Computed values

Task: estimate the r²SCAN result for Sn3ZnAu4Sr2 in P-4m2, tetragonal.
Answer: E_f -0.58 eV per atom

Task: estimate the r²SCAN result for Y2RuSi in P21/m.
Answer: mean Bader atomic volume of yttrium 16.8 Å3, mean Bader atomic volume of ruthenium 28.9 Å3 and mean Bader atomic volume of silicon 25.4 Å3

Q: What does r²SCAN give for Ta2Rh3Ir3 in Pmmm?
A: The G is 196 GPa, the Young modulus is 488 GPa, the Poisson's coefficient ν is 0.24, the density is 17.7 g/cm³, the modulus of hydrostatic compression is 318 GPa and the universal anisotropic index is 0.28.

Q: What does r2SCAN+U give for Fe2V(PO4)3 in C2/c?
A: The n-type DOS effective mass is 24 m_0, the effective density of states in the conduction band at 300 K is 3e+21 cm^-3, the E(next same-spin CB) − E(lowest CB) is 0.77 eV, the hole effective mass m_h* is 34 m_0, the hole density-of-states effective mass is 15 m_0 and the N_v at 300 K is 1.5e+21 cm^-3.

Task: estimate the r²SCAN result for HfNi2Ge in Cmcm, orthorhombic.
Answer: G 72.1 GPa, Young modulus 191 GPa, Poisson's coefficient ν 0.32, density 10.9 g/cm³, modulus of hydrostatic compression 179 GPa and universal anisotropic index 1.1

Q: What does r²SCAN give for Sc5O6 in C2/m, monoclinic?
A: The d_NN(Sc–O) is 2.14 Å.

Q: What does r2SCAN+U give for CeNaF4 in I41/amd, tetragonal?
A: The E_f is -3.95 eV per atom.
Experimentally, CeNaF4 (alloy, P-6) has a formation enthalpy of -2306 kJ/mol (298 K, oxide melt solution calorimetry).

Task: estimate the r²SCAN result for GaAgFe in P4/nmm, tetragonal.
Answer: elastic stiffness constant C11 166 GPa, elastic stiffness constant C12 98.9 GPa, elastic stiffness constant C13 99.1 GPa, elastic stiffness constant C33 142 GPa, elastic stiffness constant C44 56.0 GPa and elastic stiffness constant C66 79.4 GPa

Q: What does r²SCAN give for Ga2AgMg5 in Pbam, orthorhombic?
A: The Drude plasma energy ħΩ_p is 5.82 eV, the RMS Fermi velocity is 8.63 ×10⁵ m/s, the product of electrical resistivity ρ and carrier mean free path λ is 13.3 ×10⁻¹⁶ Ω m², the ω_p,min is 5.24 eV, the Drude plasma energy (maximum over directions) is 6.22 eV and the resistivity–mean free path product along the best axis is 12.3 ×10⁻¹⁶ Ω m².

Q: What does r2SCAN+rVV10 give for Ba2SrTe2 in P4/mbm?
A: The average partial charge on barium by Bader partitioning is 1.19 e, the average partial charge on strontium by Bader partitioning is 0.61 e and the average partial charge on tellurium by Bader partitioning is -1.50 e.

Q: What does r²SCAN give for SnIn4Sr5 in P4/mmm, tetragonal?
A: The imaginary part of the interband dielectric function at 0.5 eV is 60, the imaginary part of the interband dielectric function at 0.75 eV is 25, the imaginary part of the interband dielectric function at 1 eV is 18, the imaginary part of the interband dielectric function at 1.25 eV is 17, the imaginary part of the interband dielectric function at 1.5 eV is 17 and the imaginary part of the interband dielectric function at 2 eV is 7.9.

Task: estimate the r²SCAN result for AgRh3La2As4 in P-4m2, tetragonal.
Answer: d_NN(Rh–As) 2.46 Å, d_NN(Ag–As) 2.62 Å and d_NN(La–As) 3.27 Å